Computed values

Compound & Symmetry & System & Method & Remark & Net moment [μB per atom] & experiment \\
\hline
orthorhombic F$_3$FeNa & No. 63 & (110) surface, t$_{film}$ = 6.0 Å & r2SCAN+rVV10 & - & 0.80 & - \\
monoclinic HfO$_8$TiV$_2$ & No. 6 & - & PBEsol & - & 0.17 & - \\
GeMoTe$_3$ & - & 2D form & PBE & not the ground state; doubtful & 0.55 & - \\
Co$_2$Pd & - & (001)-oriented film, slab thickness ca. 12 Å, Miller indices {110} referred to the underlying cubic lattice & PBEsol & - & 1.31 & - \\
monoclinic Co$_2$CrO$_6$Pd$_3$ & No. 12 & (010) surface, t$_{film}$ = 8.5 Å & PBEsol & - & 0.35 & - \\
Fe3CoPdNi & Amm2 & - & PBEsol & - & 1.71 & - \\
hexagonal CoCu & No. 187 & (11$\bar{2}$0) surface, t$_{film}$ = 4.9 Å & PBE & - & 0.85 & - \\
B2 AlFe & - & - & PBEsol & - & 0.35 & - \\
CoPt & - & (11$\bar{2}$0)-oriented film, slab thickness ca. 8 Å, Miller indices {110} in the underlying cubic lattice, Ir substitution at the outermost Co positions & LDA & - & 0.78 & - \\
FeB-type MnB & Pnma & - & PBE & - & 0.93 & saturation moment per atom 0.96 μB (0 K) \\
rhombohedral AlCo & No. 166 & (11$\bar{2}$0) surface, t$_{film}$ = 5.4 Å & PBEsol & - & 0.36 & - \\
MnP2GeSe6 & C2 & sheet, 2 layers & PBE & - & 0.50 & - \\
Ta3CrTe4Se4 & - & sheet & PBE & not the ground state & 0.20 & - \\
L10 NiPt & No. 123 & (110) surface, t$_{film}$ = 9.5 Å & r2SCAN & - & 0.64 & - \\
cubic CrO$_4$Re & No. 215 & - & WC & - & 0.80 & - \\
CuAl2-type CrSb$_2$ & - & - & PBE & - & 0.68 & saturation moment per atom 0.4 μB (saturation moment) \\
α′-CoFe & - & (110) surface, t$_{film}$ = 4.0 Å & PBEsol & - & 2.24 & - \\
LiFeAs & - & (100) film, about 8 Å thick, with Na for the outermost Li & PBE & - & 0.44 & - \\
rhombohedral CrIP & No. 160 & 2D form, 1 layer thick & LDA & - & 0.67 & - \\
Ti3VO8 & C2/m & - & r2SCAN & - & 0.08 & - \\
MnS & - & (001) film, about 12 Å thick, with Cd for the outermost Mn & PBE & - & 1.26 & - \\
Heusler FeRu$_2$Sn & - & (110) surface, t$_{film}$ = 4.3 Å & PBEsol & - & 0.68 & - \\
tetragonal AuCeSb$_2$ & No. 129 & - & PBEsol & - & 0.12 & saturation moment per atom 0.41 μB (single crystal, in a saturating field, along c, saturation magnetization near 7 T along the easy c axis) \\
MnP & - & (100) film, about 8 Å thick & LDA & - & 0.93 & - \\
monoclinic As$_2$CrCsTe$_7$ & No. 5 & - & LDA & - & 0.27 & - \\
CaMn2Ge2 & I4/mmm & - & LDA & - & 0.88 & - \\
Pd$_2$Rh & - & (0001)-oriented film, slab thickness ca. 14 Å, Miller indices {111} in the underlying cubic lattice, Ni substitution at the outermost Pd positions & r2SCAN+rVV10 & - & 0.85 & - \\
CoPd & Pmmm & - & optB88-vdW & - & 1.03 & CoPd (phase not stated): saturation moment per atom 1.16 μB \\
tetragonal Al$_4$Co$_2$NiRh & No. 123 & - & LDA & - & 0.06 & - \\
tetragonal GdP$_2$Pd$_2$ & No. 139 & (100) surface, t$_{film}$ = 4.1 Å & r2SCAN & - & 1.41 & - \\
cubic CdCr$_4$S$_8$Zn & No. 216 & - & BLYP & - & 0.86 & - \\
hexagonal AgCo & No. 187 & (11$\bar{2}$0) surface, t$_{film}$ = 6.8 Å & LDA & - & 0.86 & - \\